DFT results

Task: estimate the N12 result for MnFeSn (#62).
Answer: net magnetization 1.59 μ_B/atom

Task: estimate the PBEsol result for LaMnAl (#74).
Answer: net magnetization 0.00 μ_B/atom

Task: estimate the PBEsol result for Ni₃Co (#194) ((0001) in-plane biaxial strain of -1.2%).
Answer: net magnetization 0.90 μ_B/atom
When unstrained Co0.25Ni0.75 (alloy, fcc, Fm-3m) is measured, the saturation moment per atom is 0.876 μB (298 K).

Task: estimate the BEEF-vdW result for NpAsTe (P4/nmm) (+3% uniaxial strain along [001]).
Answer: net magnetization 1.22 μ_B/atom

Task: estimate the SCAN result for Heusler Co2MnGa (Fm-3m).
Answer: net magnetization 1.07 μ_B/atom
Experimentally, it has a saturation moment per atom of 1.012 μB (L21 full Heusler (Cu2MnAl type), magnetometry).

Task: estimate the AM05 result for Fe₆GeO₈ (#225) (pressure: 6 GPa).
Answer: net magnetization 0.80 μ_B/atom

Q: What does TASK give for Ce₂HfN₂S₂ (#139)?
A: The net magnetization is 0.29 μ_B/atom.

Task: estimate the optPBE-vdW result for Mo₄Cu₃Ni₃ (#156) (lattice parameters set to Mo₄Ru₃Ni₃ values).
Answer: net magnetization 0.00 μ_B/atom

Q: What does TPSS give for α-Fe?
A: The net magnetization is 2.23 μ_B/atom.
Experiment gives it a saturation moment per atom of 2.221 μB.

Task: estimate the PBEsol result for Sc₄RhCo₂Hg (#166) ((0001) in-plane biaxial strain of +1.2%).
Answer: net magnetization 0.07 μ_B/atom

Q: What does HSE06 give for CsErO₂ (#166)?
A: The net magnetization is 0.75 μ_B/atom.

Q: What does r2SCAN give for Pr₂Ru₂Al₂C (#12)?
A: The net magnetization is 0.63 μ_B/atom.

Q: What does r2SCAN+rVV10 give for ordered Hf₀.₅Zr₀.₅Fe₂ (#216)?
A: The net magnetization is 1.20 μ_B/atom.

Task: estimate the PBEsol result for Y₂Ni₃MnGe₄ (#115) ((001) in-plane biaxial strain of -0.8%).
Answer: net magnetization 0.23 μ_B/atom

Q: What does PBEsol+SOC give for MnCo3Ga2 (P-3m1) (at 6 GPa)?
A: The net magnetization is 0.72 μ_B/atom.

Task: estimate the vdW-DF2 result for Fe₂CoPd (#139).
Answer: net magnetization 1.83 μ_B/atom

Q: What does HISS give for Co₃Ag₃Cu (#8)?
A: The net magnetization is 0.91 μ_B/atom.

Task: estimate the TASK result for IrCo₄ (#87).
Answer: net magnetization 1.69 μ_B/atom

Q: What does PBEsol give for CdMnSi (P4/nmm)?
A: The net magnetization is 0.00 μ_B/atom.

Q: What does BEEF-vdW give for C30H16N9 (P-1) (at 1 GPa)?
A: The net magnetization is 0.02 μ_B/atom.

Task: estimate the r2SCAN result for Pd₅Co₂Sn (#139).
Answer: net magnetization 0.60 μ_B/atom

Task: estimate the PBEsol result for MgNiGaO₄ (#74) ((100) in-plane biaxial strain of +1%).
Answer: net magnetization 0.14 μ_B/atom

Task: estimate the LDA result for Ta₇Co (#139).
Answer: net magnetization 0.04 μ_B/atom

Q: What does rev-vdW-DF2 give for UPt2In (I4/mmm) (+3% biaxial strain in the (001) plane)?
A: The net magnetization is 0.00 μ_B/atom.

Q: What does HSE06+D3(BJ) give for Zr₂VS₄Te₂ (#8) (+1.5% [010]/[001] shear strain)?
A: The net magnetization is 0.20 μ_B/atom.

Q: What does LDA give for ZnIrF₆ (#163)?
A: The net magnetization is 0.11 μ_B/atom.

Task: estimate the r2SCAN-L result for BaVAs2O8 (C2/m) (at 15 GPa).
Answer: net magnetization 0.08 μ_B/atom

Task: estimate the PBEsol result for Y2Fe17 (R-3m).
Answer: net magnetization 1.58 μ_B/atom
When it is measured, the saturation moment per atom is 1.79 μB (Th2Zn17 type).

Task: estimate the MS-B86bl result for SmMnGe (#129).
Answer: net magnetization 2.86 μ_B/atom

Task: estimate the PBEsol result for CrGaB₂O₆ (#148) (↑↑↓).
Answer: net magnetization 0.10 μ_B/atom

Task: estimate the PBEsol result for Co6PdNi (Pmm2).
Answer: net magnetization 1.36 μ_B/atom

Task: estimate the HSE06 result for PdCo3 (P63/mmc) (spins parallel).
Answer: net magnetization 1.54 μ_B/atom